| crystal | space group | system | observed | functional | remark | atomic volume [Å^3/atom] |
|---|---|---|---|---|---|---|
| anatase TiO2 | I41/amd | +1% uniaxial strain along [110] | unstrained TiO2 (I41/amd): volume 11.36 Å³/atom (diffraction) | PET-MAD-S 1.6 (machine-learned potential) | - | 11.4 |
| BaRhAl6 | P4/mmm | - | - | PET-OMAD-S (machine-learned potential) | - | 20.1 |
| SrLaNaSSe2 | Cmcm | - | - | HISS+SOC | - | 27.5 |
| Sr2CaAu3Si6 | C2/m | - | - | DFT-PBEsol | - | 20.7 |
| Ge3Sb2S6 | R3m | - | - | r2SCAN+rVV10 | - | 22.3 |
| BiSbIn2O6 | Pmn2_1 | - | - | DFT-PBEsol | - | 13.5 |
| CaYPd6Au4 | Immm | - | - | DFT-HSE06 | - | 19.0 |
| Hg4TeSe3 | P-43m | - | - | DFT-PBEsol | - | 30.2 |
| FeCoGa2 | C2/m | - | - | DFT-r2SCAN | doubtful | 12.1 |
| Sr2CN2F2 | P-3m1 | under uniaxial strain of -0.5% in the [1-100] direction | - | DFT-PBEsol | - | 16.5 |
| Ca2PtGaN | P4/mmm | - | - | vdW-DF-cx | - | 18.9 |
| Hg2Zn3S2Te3 | R3m | - | - | DFT-HSE06 | - | 27.7 |